PET-OMat-S (machine-learned potential) gives Al3Ti2 (space group No. 83) a lowest zone-center optical phonon frequency (negative if imaginary) of 188.2 1/cm.
LDA predicts that a (0001)-cut slab of Co3Pd (about 8 Å thick, with tungsten in place of the outermost palladium) has a magnetic moment per atom of 0.9 μ_B/atom.
r²SCAN gives a neutral Zn-on-Al antisite in Zn2CrAl3O8 (space group R-3m) (28-atom cell) a total spin moment per cell of 5 μ_B and a largest local magnetic moment (spin contribution) of 2.260 μ_B.
HSE06 gives the (10-10) surface plane of As2RhSc6 (space group No. 189) (6.3 Å thick layer) an electron work function of 3.0 eV.
LDA predicts that an atomically thin sheet of CI2Y2 (space group No. 166) (1-layer-thick film) has an ionization energy of 5.3 eV.
HSE06 predicts that MnTa2W (space group No. 225) has a K0 of 249 GPa.
PBEsol predicts that CdCu2S2Se2Si (space group No. 42) has an electron effective mass of 0.13 m_e.
PBEsol predicts that the neutral Zn vacancy (VZn) (site 6 of 8) in SSe7Zn8 (space group No. 160) (48-atom cell, μi = μi(pure element)) has a formation energy of 3.3 eV.
r²SCAN predicts that Sc2PAs (space group R-3m) has a ΔEf of -1.7 eV per atom.
HSE06 predicts that the (1 0 0) surface plane of BaGa2Ni2 (space group No. 139) (10.4 Å thick layer) has a calculated band gap of 0.0 eV.
r²SCAN gives the (11-20) surface plane of KLiSbTl (space group No. 160) (4.7 Å thick layer) a surface formation energy of 0.3 J m-2.
PBEsol gives the (0 1 0) surface plane of Cu2GeS2Se (space group No. 44) (22.4 Å thick layer) an average DOS within approximately ±0.2 eV of the Fermi level of 0.052 states/eV per atom.
r2SCAN+rVV10 predicts that Mn at the Ti position (MnTi) in LiNbO3-type magnesium titanate (space group No. 161) (1 out of 8) has a total spin moment per cell of 3 μ_B and a largest local magnetic moment (spin contribution) of 2.591 μ_B.
PBEsol gives the neutral Sb vacancy (VSb) (next to 10 Ti) in CuSb5Ti10 (space group No. 5) (32-atom supercell) an average DOS within approximately ±0.4 eV of the Fermi level of 1.037 states/eV per atom.
PBEsol gives Ge4Nb3TaY2 (space group No. 21) (remark: doubtful: it relaxed to a cell whose proportions differ from the given one's by over 8%) a ΔEf of -0.6 eV per atom.
PBEsol gives AlKSTe (space group No. 24) a ΔEf of -1.0 eV per atom.
HSE06 gives AgAl3Co2 (space group No. 123) an average DOS within approximately ±0.4 eV of the Fermi level of 0.249 states/eV per atom, a Voigt–Reuss–Hill shear modulus of 80.21 GPa, a polycrystalline Young's modulus (Hill) of 202.0 GPa, an elastic tensor component C11 of 324.9 GPa, an elastic tensor component C12 of 59.79 GPa and an elastic tensor component C13 of 92.99 GPa.
OFR2 gives the (1 0 0) surface plane of FeTi4 (space group No. 87) (10.6 Å thick layer) a calculated band gap of 0.0 eV.
PBEsol gives the neutral Sr vacancy (VSr) in Sr2Nb2O7 (strontium pyroniobate) (space group No. 12) (33-atom supercell) a total spin moment per cell of 2 μ_B and a largest local magnetic moment (spin contribution) of 0.333 μ_B.
MS-PBEl gives the (10-10) surface plane of WB4 (tungsten tetraboride) (space group No. 194) (10.2 Å thick layer) an electron work function of 5.2 eV.
PBEsol gives the (1 1 0) surface plane of Fe4MgRh5 (space group No. 123) (6.3 Å thick layer) an average nearest-neighbor distance of 2.517 Å, a slab thickness between the outermost nuclei of 4.675 Å and a closest atom–atom distance of 2.422 Å.
LDA gives AuSn (space group Pnma) an average DOS within approximately ±0.2 eV of the Fermi level of 0.456 states/eV per atom.
HISS predicts that the (1 1 0) surface plane of Co2GeZn (space group No. 123) (4.0 Å thick layer) has a magnetic moment per atom of 0.9 μ_B/atom.
HSE06 predicts that Pb at the In position (PbIn) (next to 3 Cu, 6 In and 2 Ni) in CuIn3Ni (space group No. 156) (1 out of 18) has an average DOS within approximately ±0.4 eV of the Fermi level of 0.224 states/eV per atom.
HISS+SOC predicts that the (0 1 0) surface plane of Au3Sb2 (space group No. 55) (12.6 Å thick layer) (remark: doubtful: it includes the strain energy of another functional's geometry) has a surface formation energy of 0.5 J m-2.
rVV10 predicts that a sheet of PbZnSeTe (space group P3m1) (2 layers) has an electron effective mass of 0.07 m_e.
PBEsol predicts that the (100) surface of RbNa2NiO2 (space group I4/mmm) (9.3 Å film) has a magnetic moment per atom of 0.2 μ_B/atom.
HSE06 gives the (001) surface of NiTa2O6 (space group P42/mnm) (13.5 Å film) a calculated band gap of 3.9 eV.
r²SCAN predicts that the neutral Ca vacancy (VCa) in Al2CaNi3 (space group No. 191) (36-atom supercell) has an average DOS within approximately ±0.4 eV of the Fermi level of 0.461 states/eV per atom.
LDA gives a neutral Sn antisite on the Ga site (SnGa) in GaMg3Sn4 (space group No. 47) (32-atom cell, μi = μi(pure element)) (remark: doubtful: it includes the strain energy of another functional's geometry) a formation energy of 0.1 eV.
MACE-MPA-0 (machine-learned potential) gives the (11-20) surface plane of As2Mg2Sr (space group No. 164) (13.2 Å thick layer) a surface formation energy of 0.7 J m-2.
HSE06 predicts that a neutral native O interstitial (O_i) in high-pressure hexagonal lithium carbonate (36-atom supercell) has a calculated max. energy gap near EF of 6.059 eV and a calculated highest occupied to lowest unoccupied eigenvalue gap of 6.059 eV. In experiments on undoped Li2CO3 (C2/c), the optical gap is 7.5 eV (roughly, between 7.1 and 7.6 eV by the onset's assumed shape, at 295 K, by reflection electron energy loss spectroscopy).